Crystal & Space group & Case & expt. & Method & Result \\
\hline
rock-salt barium monotelluride & Fm-3m, #225 & +1.5% biaxial strain in the (110) plane & unstrained BaTe (Fm-3m): volume = 42.62 Å³/atom (diffraction) & DFT-PBEsol & atomic volume 42.7 A^3/atom \\
orthorhombic nickel monosilicide (NiSi) & Pmmn, #59 & - & NiSi (Pnma): band gap = 0 eV (metallic, no gap) & MN12-SX & theoretical E$_{gap}$ 0.00 eV \\